crystal & space group & case & functional & result & measured \\
\hline
ordered Cd$_{0.5}$Hg$_{0.5}$S$_{0.5}$Te$_{0.5}$ & Pmm2 & +2% biaxial strain in the (001) plane & DFT (r2SCAN) & unit-cell parameter a 4.518 Å; lattice constant b 4.523 Å; c 6.000 Å; theoretical density 6.401 g/cc; nearest-neighbor distance averaged over all atoms 2.661 Å; shortest Cd–X distance (X in the first shell) 2.597 Å & - \\
Ni$_{12}$La$_{2}$P$_{7}$ & P-3 & - & DFT-PBE & unit-cell parameter a 9.137 Å; c 3.788 Å & - \\
Ru5Ni3 & Pmm2 & -2.4% biaxial strain in the (001) plane & DFT-PBEsol & unit-cell parameter a 2.587 Å; lattice constant b 4.027 Å; c 9.253 Å; theoretical density 11.74 g/cc; nearest-neighbor distance averaged over all atoms 2.514 Å; shortest Ni–X distance (X in the first shell) 2.502 Å & - \\
TiNbCuAl5 & P4/mmm & +1% biaxial strain in the (001) plane & DFT (r2SCAN) & unit-cell parameter a 3.836 Å; c 8.510 Å; theoretical density 4.499 g/cc; nearest-neighbor distance averaged over all atoms 2.712 Å; shortest Nb–X distance (X in the first shell) 2.712 Å; longest Nb bond length in the first coordination shell 2.914 Å & - \\
zinc(II) selenide & R3m & - & DFT-PBEsol & unit-cell parameter a 3.985 Å; c 58.68 Å; theoretical density 5.348 g/cc; nearest-neighbor distance averaged over all atoms 2.441 Å; shortest Se–X distance (X in the first shell) 2.440 Å; longest Se bond length in the first coordination shell 2.447 Å & ZnSe (F-43m): density 5.33 g/cm³ \\
Al$_{3}$CuCoRu & Amm2 & -2.4% uniaxial strain along [100] & DFT-PBE & unit-cell parameter a 2.934 Å; lattice constant b 4.170 Å; c 12.59 Å; theoretical density 6.566 g/cc; nearest-neighbor distance averaged over all atoms 2.516 Å; shortest Cu–X distance (X in the first shell) 2.550 Å & - \\
zinc-blende AlAs & F-43m & - & DFT-PBEsol & unit-cell parameter a 5.681 Å; theoretical density 3.691 g/cc; nearest-neighbor distance averaged over all atoms 2.460 Å; closest interatomic contact involving aluminum 2.460 Å & a = 5.66 Å (cubic, single crystal, 300 K), density 3.76 g/cm³ (cubic, 300 K) \\
ordered Sc$_{0.375}$In$_{0.25}$Al$_{0.375}$N & Cm & - & DFT (r2SCAN) & unit-cell parameter a 9.752 Å; lattice constant b 4.453 Å; c 8.820 Å; theoretical density 5.422 g/cc; nearest-neighbor distance averaged over all atoms 2.082 Å; angle between the a and c axes of the conventional cell 116.9 deg & - \\
ordered Hf$_{0.25}$Zr$_{0.75}$O$_{2}$ & I-42m & - & DFT-PBEsol & unit-cell parameter a 5.063 Å; c 10.35 Å; theoretical density 7.263 g/cc; nearest-neighbor distance averaged over all atoms 2.069 Å; shortest Zr–X distance (X in the first shell) 2.072 Å; longest Zr bond length in the first coordination shell 2.074 Å & - \\
AlB5P6 & Cm & -1.6% uniaxial strain along [100] & DFT-PBE & unit-cell parameter a 5.685 Å; lattice constant b 10.05 Å; c 5.761 Å; theoretical density 2.846 g/cc; nearest-neighbor distance averaged over all atoms 1.994 Å; shortest P–X distance (X in the first shell) 1.944 Å & - \\
Sn$_{6}$SSe$_{5}$ & Amm2 & - & rev-vdW-DF2 & unit-cell parameter a 12.75 Å; lattice constant b 4.231 Å; c 11.74 Å; theoretical density 5.970 g/cc; nearest-neighbor distance averaged over all atoms 2.722 Å; shortest Sn–X distance (X in the first shell) 2.606 Å & - \\
ZrOSe & P4/nmm & - & DFT-PBEsol & unit-cell parameter a 3.649 Å; c 6.590 Å; theoretical density 7.046 g/cc; nearest-neighbor distance averaged over all atoms 2.417 Å & - \\
HgCs$_{2}$O$_{2}$ & I4/mmm & +1% biaxial strain in the (001) plane & DFT-PBE & unit-cell parameter a 4.588 Å; c 14.52 Å; theoretical density 5.415 g/cc; nearest-neighbor distance averaged over all atoms 2.356 Å; shortest O–X distance (X in the first shell) 2.001 Å; longest O bond length in the first coordination shell 2.001 Å & unstrained HgCs2O2 (I4/mmm): a = 4.35, c = 14.51 Å (diffraction) \\
TiZr$_{2}$Pb$_{3}$O$_{9}$ & Amm2 & at 2 GPa & DFT-PBE & unit-cell parameter a 4.073 Å; lattice constant b 17.45 Å; c 5.932 Å; theoretical density 7.845 g/cc; nearest-neighbor distance averaged over all atoms 2.072 Å; shortest O–X distance (X in the first shell) 1.857 Å & - \\
tantalum(IV) selenide & P6$_{3}$/mmc & - & PBE+D3(BJ) & unit-cell parameter a 3.423 Å; c 12.70 Å; theoretical density 8.734 g/cc; nearest-neighbor distance averaged over all atoms 2.595 Å; closest interatomic contact involving tantalum 2.595 Å & a = 3.43, c = 12.71 Å (powder X-ray diffraction), density 8.66 g/cm³ (2H) \\
NiCo$_{5}$Fe$_{6}$ & Cmmm & +0.5% biaxial strain in the (001) plane & DFT (r2SCAN) & unit-cell parameter a 4.039 Å; lattice constant b 12.11 Å; c 5.636 Å; theoretical density 8.291 g/cc; nearest-neighbor distance averaged over all atoms 2.454 Å; shortest Co–X distance (X in the first shell) 2.451 Å & - \\
Ga$_{3}$ScMg$_{2}$O$_{8}$ & Cm & -1.5% biaxial strain in the (001) plane & DFT-PBE & unit-cell parameter a 16.80 Å; lattice constant b 3.236 Å; c 5.790 Å; theoretical density 4.569 g/cc; nearest-neighbor distance averaged over all atoms 1.962 Å; shortest Ga–X distance (X in the first shell) 1.893 Å & - \\
zinc-blende iron mononitride & F-43m & - & DFT-PBEsol & unit-cell parameter a 4.175 Å; theoretical density 6.375 g/cc; nearest-neighbor distance averaged over all atoms 1.808 Å; shortest Fe–X distance (X in the first shell) 1.808 Å; longest Fe bond length in the first coordination shell 1.808 Å & a = 4.307 Å (diffraction) \\
AlCuPt & I4mm & at 9 GPa & DFT-PBEsol & unit-cell parameter a 3.031 Å; c 8.367 Å; theoretical density 12.34 g/cc; nearest-neighbor distance averaged over all atoms 2.516 Å; shortest Pt–X distance (X in the first shell) 2.549 Å; longest Pt bond length in the first coordination shell 3.031 Å & - \\
ordered NaMnAs$_{0.5}$Sb$_{0.5}$ & P4mm & +2.4% uniaxial strain along [110] & DFT-PBEsol & unit-cell parameter a 4.205 Å; c 7.192 Å; theoretical density 4.604 g/cc; nearest-neighbor distance averaged over all atoms 2.735 Å; shortest Na–X distance (X in the first shell) 3.098 Å; longest Na bond length in the first coordination shell 3.689 Å & - \\
VTiO$_{4}$ & Pmn2$_{1}$ & - & DFT-PBE & unit-cell parameter a 2.912 Å; lattice constant b 9.289 Å; c 4.633 Å; theoretical density 4.313 g/cc; nearest-neighbor distance averaged over all atoms 1.916 Å & - \\
VNbTaN$_{3}$ & Pm & -1.2% biaxial strain in the (100) plane & DFT (r2SCAN) & unit-cell parameter a 5.022 Å; lattice constant b 2.859 Å; c 8.333 Å; theoretical density 10.18 g/cc; nearest-neighbor distance averaged over all atoms 2.145 Å; shortest Nb–X distance (X in the first shell) 2.154 Å & - \\
Co$_{5}$Gd$_{2}$Si$_{8}$ & P-3m1 & - & PBE+U & unit-cell parameter a 3.886 Å; c 16.30 Å & - \\
rubidium silver bismuth chloride & P4/mmm & at 8 GPa & DFT-PBE & unit-cell parameter a 5.122 Å; c 10.21 Å; theoretical density 4.345 g/cc; nearest-neighbor distance averaged over all atoms 2.695 Å; shortest Cl–X distance (X in the first shell) 2.529 Å; longest Cl bond length in the first coordination shell 2.561 Å & - \\